* Cu1 P2 Sc1 Zn1 [P3m1]: r²SCAN bulk modulus 106 GPa
* CaFe2O4 [R-3m], (10-11) surface: r²SCAN surface formation energy 0.68 J/m2
* R-Nb2O5 [C2/m]: r²SCAN D_calc 4.50 g/cc, decomposition energy ΔE_d (compound minus competing phases) 8 meV per atom, cohesion energy 6.75 eV atom⁻¹ [experiment: Nb2O5 (phase not stated): density = 4.6 g/cm³ (given as specific gravity), cohesive energy = 6.85 eV per atom (atomization enthalpy at 298 K, from measured heats, thermochemical cycle)]
* Mg1 Te4 Tl2 [R-3m]: optB86b-vdW ΔE_f -0.24 eV atom⁻¹
* Ba1 Ir2 Ni3 O12 [P-3]: r²SCAN maximum local moment m_max 1.28 μB, spontaneous magnetization 0.00 T, energy of the lowest non-ferromagnetic order relative to the ferromagnetic state -96 meV per magnetic atom
* Ba1 Fe1 Te3 [P-1]: r²SCAN ΔE_f -0.81 eV atom⁻¹
* beta-calcium orthosilicate [P2₁/c]: a learned potential, harmonic, on a structure that the potential relaxed and DFT didn't wavenumber of the lowest-lying q = 0 optical phonon computed with an ML potential (negative for an unstable mode) 102 cm^-1, MLIP highest zone-center phonon frequency without the non-analytical correction 1011 cm^-1, phonon ω_min over cell-doubling q (ML potential, < 0 if imaginary) 60 cm^-1, frequency of the most unstable phonon mode with a machine-learned interatomic potential (negative, or 0 if all modes are stable) 0 cm^-1, highest phonon frequency from a machine-learned interatomic potential 1091 cm^-1, average phonon frequency from a machine-learning interatomic potential 415 cm^-1
* Ba8 Cu1 O24 W3 Y4 [I4/mmm]: r2SCAN+U magnetic moment 0.00 Bohr magnetons per atom
* B4 Fe3 Mn1 Pt1(110) slab [P4₂mc]: r²SCAN surface formation energy 2.04 J/m2
* Ga5 P3 S1 Se2 [Pmm2]: r²SCAN ΔE_f -0.62 eV atom⁻¹
* AlF [P3]: r²SCAN ΔE_f -2.53 eV atom⁻¹
* Na1 Rb1 Se3 Zn2 [C2/c], NM calculation: r²SCAN D_calc 4.06 g/cc, cohesion energy 2.82 eV atom⁻¹
* Al3 Cu1 O5 [P2₁/m]: r²SCAN volume 9.5 A^3/atom
* Co1 Pd1 S2 [C2]: r²SCAN energy of the lowest non-ferromagnetic order relative to the ferromagnetic state -84 meV per magnetic atom
* La1 O9 Os3 [P-3c1]: HSE calculated band gap 1.94 eV
* Ba1 Pb1 Sn1 [P2/m]: r2SCAN+rVV10 volume 36.2 A^3/atom
* B8 Mo3 Ti1 [P6/mmm]: r²SCAN magnetic moment 0.00 Bohr magnetons per atom
* B1 Fe2 P1 [P2₁], NM calculation: r²SCAN ΔE_f -0.02 eV atom⁻¹
* Cu2 Lu1 O4 [I4₁/a]: r2SCAN+U ΔE_f -1.91 eV atom⁻¹
* Co2 Li1 Mo1 N4 [I-42m]: r²SCAN bulk modulus 127 GPa
* LaAlO₃ (lanthanum aluminium oxide) [P-1]: r²SCAN rigidity modulus 42 GPa, Young's modulus 110 GPa
* Ag3ScZrTe5 [Pm]: r2SCAN+rVV10 D_calc 6.86 g/cc, decomposition energy ΔE_d (compound minus competing phases) 32 meV per atom, cohesion energy 3.90 eV atom⁻¹
* Ir1 O7 Ru2 [Cc]: r2SCAN+rVV10 magnetic moment 0.00 Bohr magnetons per atom
* NiCoMnMo4B7N7SeS7Br3Cl3 [P-3]: HSE calculated minimum vertical gap between the valence and conduction bands 1.83 eV
* Sr3P2 [Pnma]: r²SCAN volume 30.2 A^3/atom
* ordered Mg₀.₂₅Cd₀.₇₅S(102) slab [I-42m]: r²SCAN IP 6.37 eV
* Ba3 O9 Sc4 [P6₃/m]: r²SCAN calculated band gap 3.76 eV
* V3MnB8 [P6/mmm], double counting: fixed, bands: r2scan, kelvin: 600: r2SCAN+DMFT at 600 K with a fixed double counting, paramagnetic gap in the paramagnetic DMFT spectral function 0.0 eV, long-time local moment from DMFT 1.06 μB, instantaneous on-site magnetic moment m_inst (DMFT) 2.17 μB
* BeP₂O₆ (beryllium polyphosphate) [I-42d]: r²SCAN volume 12.2 A^3/atom [experiment: BeP2O6 (P21/c): volume = 11.51 Å³/atom (diffraction)]
* B2 C6 Mg1 [P-31m]: HSE calculated band gap 0.00 eV
* Th2COTe [Cccm]: r2SCAN+rVV10 volume 22.2 A^3/atom
* Fe21 Ga7 O40 [P1]: r2SCAN+U rigidity modulus 70 GPa, Young's modulus 187 GPa